With HSE06@PBE, we obtain for a (010)-oriented monoclinic lanthanum yttrium oxide surface (P2$_1$/m) (7.5 Å film) a calculated lowest direct band-gap energy E$_{dir}$ of 4.535 eV.

Calculations on a freestanding sheet of rucklidgeite (Bi$_2$PbTe$_4$) (2 layers) with HSEsol yield a calculated lowest direct band-gap energy E$_{dir}$ of 1.012 eV.

When bulk MgTe (F-43m) is measured, the band gap is 3.5 eV (quoted in the Experimental column of Table 1). With TPSS, we obtain for the (001) surface of MgTe (Fm-3m) (14.9 Å film) a calculated lowest direct band-gap energy E$_{dir}$ of 1.131 eV.

With PBE0@PBE, we obtain for orthorhombic HfBaTe$_3$ (Pnma) a calculated lowest direct band-gap energy E$_{dir}$ of 1.499 eV.

With PBE, we obtain for the (11-20) surface of Hg2ZnS2Se (P3m1) (4.2 Å film) a calculated lowest direct band-gap energy E$_{dir}$ of 1.556 eV.

Calculations on a (11-20)-oriented rhombohedral Pb$_4$GeSeTe$_4$ surface (R3m) (8.8 Å film) with MS2 yield a calculated lowest direct band-gap energy E$_{dir}$ of 0.917 eV.

When InSe (R3m) is measured, the smallest direct gap is 1.35 eV (rhombohedral). Calculations on rhombohedral indium monoselenide (R3m) with PBE0@PBE yield a calculated lowest direct band-gap energy E$_{dir}$ of 1.481 eV.

Calculations on a (11-20)-oriented rhombohedral ordered Ga$_{0.5}$Al$_{0.5}$As$_{0.5}$Sb$_{0.5}$ surface (R3m) (8.3 Å film) with PBE0@PBE yield a calculated lowest direct band-gap energy E$_{dir}$ of 2.318 eV.

In the lab, bulk HfO2 (monoclinic, P21/c) shows a smallest direct gap of 5.61 eV (powder, 300 K, diffuse reflectance). With HSE06@PBE, we obtain for a (100)-oriented rutile hafnium oxide surface (P4$_2$/mnm) (9.7 Å film) a calculated lowest direct band-gap energy E$_{dir}$ of 6.070 eV.

Experimentally, SiO2 (P42/mnm) has an optical gap of 8.75 eV (single crystal, 290 K, optical absorption threshold). With GLLB-SC, we obtain for SiO2 (Cc) a calculated lowest direct band-gap energy E$_{dir}$ of 9.994 eV.

Calculations on a (11-20)-oriented trigonal ordered CdS$_{0.5}$Se$_{0.5}$ surface (P3m1) (6.4 Å film) with HSE06@PBE yield a calculated lowest direct band-gap energy E$_{dir}$ of 2.627 eV.

Calculations on a (010)-oriented monoclinic InScLa$_2$O$_6$ surface (P2$_1$/c) (8.8 Å film) with WC yield a calculated lowest direct band-gap energy E$_{dir}$ of 2.875 eV.

Calculations on a freestanding sheet of orthorhombic ordered WS$_{0.5}$Se$_{1.5}$ (Pmn2$_1$) (2 layers) with HSE06@PBE yield a calculated lowest direct band-gap energy E$_{dir}$ of 1.849 eV.

Calculations on a (10-10)-oriented rhombohedral cesium dichloroiodide surface (R-3m) (3.6 Å film) with r2SCAN yield a calculated lowest direct band-gap energy E$_{dir}$ of 3.240 eV.

Calculations on a (100)-oriented tetragonal ordered Sn$_{0.5}$Si$_{0.5}$O$_2$ surface (P-42$_1$m) (4.5 Å film) with PBEsol yield a calculated lowest direct band-gap energy E$_{dir}$ of 2.641 eV.

In the lab, Bi2Te2Se (R-3m) shows a band gap of 0.3 eV (kawazulite, rhombohedral tetradymite-type, single crystal, 295 K, infrared reflectance with Kramers-Kronig analysis). With PBE+D4, we obtain for rhombohedral Bi$_2$Te$_2$Se (R-3m) (remark: doubtful: the gap is so narrow that the bands may be crossed or inverted) a calculated lowest direct band-gap energy E$_{dir}$ of 0.028 eV.

Calculations on monoclinic BiSb$_3$Se$_4$Te$_2$ (Pm) with HSE06 yield a calculated lowest direct band-gap energy E$_{dir}$ of 0.576 eV.

Calculations on a (001) film of Ba2SnO4 (about 13 Å thick) with HSE06 yield a calculated lowest direct band-gap energy E$_{dir}$ of 3.780 eV.

Experimentally, bulk CuCl (F-43m) has a band gap of 3.4 eV. Calculations on a (110)-oriented zinc blende copper(I) chloride surface (F-43m) (5.6 Å film) with PBE yield a calculated lowest direct band-gap energy E$_{dir}$ of 1.874 eV.

With PBE, we obtain for a (100)-oriented monoclinic ordered NaCl$_{0.6}$I$_{0.4}$ surface (C2/m) (12.3 Å film) a calculated lowest direct band-gap energy E$_{dir}$ of 3.724 eV.

With RPBE, we obtain for tetragonal KO$_4$Br (I4$_1$/a) a calculated lowest direct band-gap energy E$_{dir}$ of 3.232 eV.

Experimentally, bulk MgSiP2 (chalcopyrite, I-42d) has a band gap of 2.03 eV (298 K, pseudodirect, E perpendicular to c, photoconductivity). Calculations on a (110)-oriented chalcopyrite magnesium silicon phosphide surface (12.2 Å film) with HSE06@PBE yield a calculated lowest direct band-gap energy E$_{dir}$ of 1.910 eV.

Calculations on a (11-20)-oriented trigonal AlGa$_2$PAs$_2$ surface (P3m1) (4.0 Å film) with PBE+D3(BJ) yield a calculated lowest direct band-gap energy E$_{dir}$ of 1.966 eV.

With r2SCAN+D4, we obtain for a sheet of Bi5SbTe9 (Cm) (2 layers) a calculated lowest direct band-gap energy E$_{dir}$ of 0.842 eV.

With PBEsol, we obtain for orthorhombic Ge$_5$Si (Imm2) a calculated lowest direct band-gap energy E$_{dir}$ of 0.465 eV.

Measurements on bulk TiO2 (rutile, P42/mnm) find a smallest direct gap of 3.2 eV. Calculations on a (100)-oriented rutile titanium dioxide surface (P4$_2$/mnm) (9.3 Å film) with PBE yield a calculated lowest direct band-gap energy E$_{dir}$ of 2.425 eV.

Calculations on rock-salt CaTe (Fm-3m) with HSE06 yield a calculated lowest direct band-gap energy E$_{dir}$ of 3.504 eV.

Calculations on a (100)-oriented monoclinic ordered Hf$_{0.5}$Ti$_{0.5}$O$_2$ surface (C2/m) (12.1 Å film) with HSE06 yield a calculated lowest direct band-gap energy E$_{dir}$ of 4.777 eV.

Calculations on a freestanding sheet of monoclinic ordered Sb$_2$Se$_{1.5}$Te$_{1.5}$ (Cm) (2 layers) with r2SCAN+rVV10 yield a calculated lowest direct band-gap energy E$_{dir}$ of 0.440 eV.

In the lab, WS2 (P63/mmc) shows a smallest direct gap of 1.97 eV (spectroscopic ellipsometry). With optB88-vdW, we obtain for hexagonal tungsten disulfide (P6$_3$/mmc) a calculated lowest direct band-gap energy E$_{dir}$ of 1.845 eV.

Measurements on bulk AlP (F-43m) find a smallest direct gap of 3.6 eV (298 K, at zone centre). Calculations on a (11-20)-oriented wurtzite aluminum phosphide surface (11.7 Å film) with PBE+rVV10L yield a calculated lowest direct band-gap energy E$_{dir}$ of 1.844 eV.

Experimentally, bulk GaPO4 (P3121) has a band gap of 7.1 eV. With HSE06, we obtain for the (100) surface of GaPO4 (I-4) (7.4 Å film) a calculated lowest direct band-gap energy E$_{dir}$ of 5.035 eV.